Calculated properties

With hybrid DFT (HSE06), we obtain for Pd₂NiAg₃Sn₂ [Pm, No. 6] an average DOS within approximately ±0.4 eV of the Fermi level of 0.332 states/eV per atom.
Calculations on rocksalt LaTe with DFT (r2SCAN) yield a V/N of 34 A^3/atom. When it is measured, the volume is 33.32 Å³/atom (diffraction).
Calculations on Ga substituting for Al (7-fold site) in YPd4Al3 [R-3m] (1 in 12) with PET-MAD-S 1.6 (machine-learned potential) yield a substitution energy of 0.3 eV.
With DFT (PBEsol), we obtain for a BaPd₈P₂(001) slab [C2/m, No. 12] (22.5 Å thick film) a computed electronic band gap of 0.0 eV.
With vdW-DF2, we obtain for an Au substitutional on Ag (AuAg) in Hf₃Mn₂Ag [P4/mmm, No. 123] (1 out of 4) a substitution energy of -0.9 eV.
Calculations on a Sn₅Se₅S(100) slab [C2/m, No. 12] (12.2 Å thick film) with r²SCAN+SOC yield a vacuum work function of 5.3 eV.
Calculations on a neutral Cu-on-Sc antisite (CuSc) (9-fold site) in Sc₂Cu₂Si₃ [P2₁/m, No. 11] (supercell of 28 atoms) with r²SCAN+D3(BJ) yield an average DOS within approximately ±0.4 eV of the Fermi level of 0.242 states/eV per atom.
Calculations on TiMo [Pmmn, No. 59] with PET-OMat-S (machine-learned potential) yield a V/N of 16 A^3/atom.
With DFT-LDA, we obtain for a sheet of Ti₂CF₂ [P-3m1, No. 164] (1-layer) a vacuum work function of 5.0 eV.
Calculations on Nb₂WCo₄Cu [Pmmm, No. 47] with DFT (PBEsol) yield an average DOS within approximately ±0.4 eV of the Fermi level of 0.900 states/eV per atom.
With PET-OMat-S (machine-learned potential), we obtain for a neutral Ti vacancy (5-fold site) in BaTi2AlO6 [Cm] (30-atom cell, from the pure elements) a defect formation energy of 3.8 eV.
Calculations on an AuSnBi(11-20) slab [P3m1, No. 156] (4.2 Å thick film) with r²SCAN-L yield a vacuum work function of 4.3 eV.
With DFT (PBEsol), we obtain for In substituting for Si in Fe3Si [Fm-3m] (25% In) a lattice parameter a of 5.633 angstrom, a mean dopant–neighbour distance over the 8 closest atoms of 2.536 angstrom and a lattice volume change on a per-atom basis of 5.732 %.
With MACE-MPA-0 (machine-learned potential), we obtain for Ir₈Ni [Immm, No. 71] a V/N of 14 A^3/atom.
With optB86b-vdW, we obtain for a P substitutional on S (PS) in MgAg₂GeS₄ [I-4, No. 82] (1 out of 16) a total spin moment ms of the cell of 0.998 μ_B and a highest spin magnetic moment among all atomic sites of 0.216 μ_B.
Calculations on Ta₈CuN₉ [R3m, No. 160] (two solute atoms far from each other) with DFT (r2SCAN) yield a lattice parameter a of 9.005 angstrom, a lattice parameter c of 17.32 angstrom and a d_min(Cu–Cu) of 5.945 angstrom.
Calculations on Rb₂In₂SeS₃ [Pm, No. 6] with DFT (r2SCAN) yield an energy relative to the composition-weighted average of RbInS₂ and RbInSe₂ in their R-3m forms of 7.030 meV per atom.
With r²SCAN+rVV10, we obtain for a sheet of NbWTe₄ [Cm, No. 8] (1-layer) a vacuum work function of 5.1 eV.
Calculations on MoRu₃Ni₄ [Cm, No. 8] with DFT (r2SCAN) yield a lattice parameter a of 9.518 angstrom, a b lattice parameter of 2.664 angstrom and a lattice parameter c of 8.934 angstrom.
Calculations on a sheet of Sn₂InSbTe₅ [Cmc2₁, No. 36] (2-layer slab) with rVV10 yield a computed minimum direct band gap of 0.734 eV.
With DFT-LDA, we obtain for the (110) surface of Mg5LaAg4 [P4/mmm] (9.3 Å film) (remark: doubtful: it includes the strain energy of another functional's geometry) a specific surface energy of 1.0 J/m^2.
With r²SCAN+rVV10, we obtain for a Pb substitutional on Na (PbNa) (next to 4 As, 5 Na and 3 Tl) in Na₂TlAs [P2₁/m, No. 11] (1 out of 24) a computed largest energy gap near the Fermi level of 0.523 eV and a computed energy gap between occupied and unoccupied states of 0.000 eV.
With DFT (PBEsol), we obtain for Sc₆Ag₅AuAl₆ [P3, No. 143] a V/N of 18 A^3/atom.
Calculations on a U₂N₂Te(101) slab [I4/mmm, No. 139] (7.3 Å thick film) with hybrid DFT (HSE06) (remark: doubtful) yield a computed electronic band gap of 1.3 eV.